With HSE06 hybrid DFT, we obtain for K₅CuSb₂ (#166) a theoretical least direct gap of 1.66 eV.
With HSE06 hybrid DFT, we obtain for antimony sulphoiodide (#166) a theoretical least direct gap of 1.75 eV. When SbSI (phase not stated) is measured, the smallest direct gap is 2.03 eV (thermoabsorption).
Calculations on radium dibromide (#189) with r2SCAN+rVV10 yield a theoretical least direct gap of 4.38 eV.
With r2SCAN+U, we obtain for AgMoF₈ (#85) a theoretical least direct gap of 1.74 eV.
Calculations on TlTbTe₄ (#125) with HSE06 hybrid DFT (remark: 4f levels left out) yield a theoretical least direct gap of 1.61 eV.
Calculations on caesium hexafluorophosphate (#148) with HSE06 hybrid DFT yield a theoretical least direct gap of 10.01 eV.
With r2SCAN+rVV10, we obtain for Rb2NaGdF6 (I4/m) a theoretical least direct gap of 6.58 eV.
Calculations on mercuric bromoiodide (#19) with r2SCAN meta-GGA yield a theoretical least direct gap of 2.49 eV. Experimentally, HgIBr (alloy, Cmc21) has a band gap of 2.7 eV (approximate absorption edge from UV-vis diffuse reflectance).
Calculations on Li₃Zn₄Fe₃O₁₀ (#6) with r2SCAN+U yield a theoretical least direct gap of 2.25 eV.
Calculations on LuSbO4 (C2/c) with HSE06 hybrid DFT yield a theoretical least direct gap of 4.05 eV.
Calculations on B1 beryllium monoxide with r2SCAN meta-GGA yield a theoretical least direct gap of 9.69 eV. In the lab, BeO (wurtzite, P63mc) shows a band gap of 10.6 eV.
With r2SCAN+U, we obtain for Fe₃CrO₆ (#155) a theoretical least direct gap of 2.01 eV.
Calculations on dimercury difluoride (#139) with HSE06 hybrid DFT yield a theoretical least direct gap of 3.68 eV.
Calculations on RbAuCl₃ (#12) with HSE06 hybrid DFT yield a theoretical least direct gap of 0.99 eV.
Calculations on MgBe₂H₆ (#22) with r2SCANh yield a theoretical least direct gap of 6.39 eV and a density of 0.74 g/cm³.
With HSE06 hybrid DFT, we obtain for Zn₂Al₂TaN₅ (#4) a theoretical least direct gap of 4.83 eV.
With r2SCAN meta-GGA, we obtain for SrThAs2 (I41/amd) a theoretical least direct gap of 0.48 eV.
Calculations on NaFeO2 (P63/mmc) with r2SCAN+U yield a theoretical least direct gap of 2.07 eV.
Calculations on Zn₂B₂O₅ (#44) with HSE06 hybrid DFT yield a theoretical least direct gap of 4.99 eV.
With r2SCAN+U, we obtain for Rb₂CoFeO₄ (#7) a theoretical least direct gap of 1.53 eV.
With HSE06 hybrid DFT, we obtain for PbBi₂O₄Br₂ (#139) a theoretical least direct gap of 1.45 eV.
With r2SCAN+U, we obtain for BaFeTeO6 (C2/c) a theoretical least direct gap of 0.37 eV.
With r2SCAN meta-GGA, we obtain for EuGa₂H₈ (#82) a theoretical least direct gap of 1.16 eV.
With r2SCAN meta-GGA, we obtain for Ba2EuSbO6 (R-3) a theoretical least direct gap of 0.54 eV.